DFT results

Experiment gives Ba3Y4O9 (R3) a band gap of 5.59 eV (powder, diffuse reflectance).
Q: What does DFT-HSE06 give for Ba3Y4O9 (R3)?
A: The calculated largest spacing between adjacent energy levels near the Fermi level is 4.932 eV and the calculated E_LUMO − E_HOMO is 4.932 eV.

In experiments on La2Se3 (I-43d), the band gap is 2.3 eV.
Q: What does DD-RSH-CAM give for lanthanum(III) selenide (La2Se3) (R-3c)?
A: The calculated largest spacing between adjacent energy levels near the Fermi level is 3.395 eV and the calculated E_LUMO − E_HOMO is 3.395 eV.

Experiment gives Al0.25Ga0.75N (alloy, amorphous) an optical gap of 4.1 eV (film, from transmission cutoff near 300 nm, UV-visible transmission).
Task: estimate the PBEsol+D3(BJ) result for a neutral Ga-on-Al antisite in Ga3AlN4 (I-42m) (32-atom cell).
Answer: calculated largest spacing between adjacent energy levels near the Fermi level 2.261 eV and calculated E_LUMO − E_HOMO 2.261 eV

Task: estimate the vdW-DF-cx result for CdMg3O8Sn2 (C2/m).
Answer: calculated largest spacing between adjacent energy levels near the Fermi level 1.366 eV and calculated E_LUMO − E_HOMO 1.366 eV

Task: estimate the WC result for zinc titanium nitride (ZnTiN2) (I-42d).
Answer: calculated largest spacing between adjacent energy levels near the Fermi level 1.644 eV and calculated E_LUMO − E_HOMO 1.644 eV

Task: estimate the optPBE-vdW result for the Cl_Se defect (next to 1 Cd and 3 Mg) in Cd3Mg2SSe4 (Imm2) (substituted fraction x = 1/12).
Answer: calculated largest spacing between adjacent energy levels near the Fermi level 1.145 eV and calculated E_LUMO − E_HOMO 0.000 eV

Q: What does DFT-HSE06 give for a neutral He interstitial in TlAlI4 (P21/c) (24-atom cell)?
A: The calculated largest spacing between adjacent energy levels near the Fermi level is 4.405 eV and the calculated E_LUMO − E_HOMO is 4.405 eV.

Experiment gives NiMoO4 (C2/m) an optical gap of 2.81 eV (powder, UV-Vis diffuse reflectance) and an ordered moment of 1.45 μB (for Ni, 1.5 K, neutron powder diffraction).
Task: estimate the DD-r²SCANH result for α-nickel molybdate.
Answer: calculated largest spacing between adjacent energy levels near the Fermi level 3.970 eV, calculated E_LUMO − E_HOMO 3.970 eV and highest spin magnetic moment among all atomic sites 1.730 Bohr magnetons

Task: estimate the DFT-PBEsol result for Se2TeZn3 (P63mc).
Answer: calculated largest spacing between adjacent energy levels near the Fermi level 0.509 eV and calculated E_LUMO − E_HOMO 0.509 eV

Task: estimate the DFT-PBEsol result for AlGa5P6 (P-4m2).
Answer: calculated largest spacing between adjacent energy levels near the Fermi level 1.413 eV and calculated E_LUMO − E_HOMO 1.413 eV

When undoped Hg3Se4Tl2 (C2/c) is measured, the optical gap is 1.57 eV (at an unstated temperature).
Task: estimate the DFT-HSE06 result for the In_Tl defect in Hg3Se4Tl2 (C2/c) (substituted fraction x = 1/8).
Answer: calculated largest spacing between adjacent energy levels near the Fermi level 1.711 eV and calculated E_LUMO − E_HOMO 1.711 eV

Experimentally, undoped ScVO4 (I41/amd) has an optical gap of 3.49 eV (77 K, lowest band of the luminescence excitation spectrum).
Task: estimate the DD-RSH-CAM result for the Ti_Sc defect in scandium vanadate (ScVO4) (C2/c) (substituted fraction x = 1/4) (remark: doubtful).
Answer: calculated largest spacing between adjacent energy levels near the Fermi level 3.807 eV